First-principles data

compound; space group; case; functional; remark; result; experiment
orthorhombic Rb2CdSi; Cmcm; -; SevenNet-l3i5 (machine-learned potential); -; "Voigt–Reuss–Hill shear modulus 6.14 GPa; polycrystalline Young's modulus (Hill) 16.32 GPa; ν_VRH 0.330; aggregate compressional wave velocity V_P 2.676 km/s; shear sound speed (polycrystalline) 1.348 km/s; Debye temperature Θ_D from the average sound velocity 133.5 K"; -
tetragonal RuCu4Ag4; I4/mmm; -; DFT-HSE06; -; ΔE_f 0.3 eV per atom; -
IrRh7; Fm-3m; -; DFT-PBEsol; -; "ν_VRH 0.249; aggregate compressional wave velocity V_P 6.312 km/s; shear sound speed (polycrystalline) 3.649 km/s; Debye temperature Θ_D from the average sound velocity 505.6 K"; -
trigonal TeAsBr; P3m1; -; vdW-DF-cx; -; B_0 37 GPa; -
trigonal Hf6N6TeS2; P-31m; -; DFT-PBEsol; without LO-TO splitting; maximum zone-center phonon frequency (no LO-TO splitting) 676 1/cm; -
monoclinic Al2Se5; C2/m; pressurized to 3 GPa; M05-2X; -; calculated minimum direct band gap 4.364 eV; -
cubic RuRhPtAl; F-43m; cell parameters taken from RuCoPtAl; DFT-PBEsol; -; "average nearest-neighbour interatomic distance 2.585 Å; ⟨d_NN⟩ (Rh site, 8-fold coordination) 2.585 Å"; -
monoclinic Sn3O4 (tritin tetraoxide); P2_1/c; -; vdW-DF3-opt2; -; calculated energy gap 2.1 eV; Sn3O4 (P21/c): band gap = 2.61 eV (nanostructure, diffuse reflectance)
hexagonal NbAu2; P6/mmm; biaxially strained by -3% in the (11-20) plane; DFT-PBEsol; -; "average DOS within approximately ±0.2 eV of the Fermi level 0.308 states/eV per atom; strain-induced change in total energy 41.43 meV/atom; average in-plane stress (tensile positive) -14.24 GPa"; -
triclinic C10H6Cl2N2S2; P-1; -; optB88-vdW; doubtful; hole eff. mass (directional harmonic avg.) 6.340 m_e; -
cubic AgSnSb; F-43m; -; vdW-DF-cx; without LO-TO splitting; maximum zone-center phonon frequency (no LO-TO splitting) 114 1/cm; -
monoclinic Ni3Al5; C2/m; biaxially strained by -1.5% in the (001) plane; EAM (force field); -; "strain-induced change in total energy 4.406 meV/atom; average in-plane stress (tensile positive) -3.693 GPa"; -